Pb₂O₃ [P2₁/c, no. 14], uniaxial [100] strain of +2%; r²SCAN; static dielectric constant 27.3 [expt.: unstrained Pb2O3 (P21/c): static permittivity 15 (powder, 300 K, dielectric measurement)]
SrLaAsS [R3m, no. 160], +3.6% [112̄0]/[0001] shear strain; GGA-PBEsol (remark: doubtful); static dielectric constant 23.6
TaBiO5 [P4/n]; r²SCAN+D3(BJ) (remark: doubtful); static dielectric constant 54.8
YCuOTe [P4/nmm, no. 129]; r²SCAN; static dielectric constant 18.4
CsTlO₂ [R3̄m, no. 166], under biaxial strain of -2.25% in the (0001) plane; DFT-LDA; static dielectric constant 15.3
AgCd₂AlSe₄ [I4̄, no. 82], at 2 gigapascals; r²SCAN (remark: doubtful); static dielectric constant 9.1
Sr₄SbBr₅ [C2/m, no. 12]; r²SCAN+D3(BJ)-ATM; static dielectric constant 7.2
Sr₂HfSe₄ [Pbam, no. 55], with the lattice vectors of Sr₂HfS₄; GGA-PBEsol (remark: doubtful); static dielectric constant 23.1
KGe₂H₃O₅ [P1, no. 1]; r²SCAN; static dielectric constant 7.0
matlockite-type BaFCl, +2.4% [001]/[110] shear strain; r²SCAN+D4; static dielectric constant 8.1
LiAgSc₂Se₃Te [P1, no. 1]; GGA-PBEsol; static dielectric constant 9.4
SrMoO4 [C2/c]; r²SCAN; static dielectric constant 10.6 [expt.: SrMoO4 (I41/a): static permittivity 9.49 (ceramic, microwave frequency)]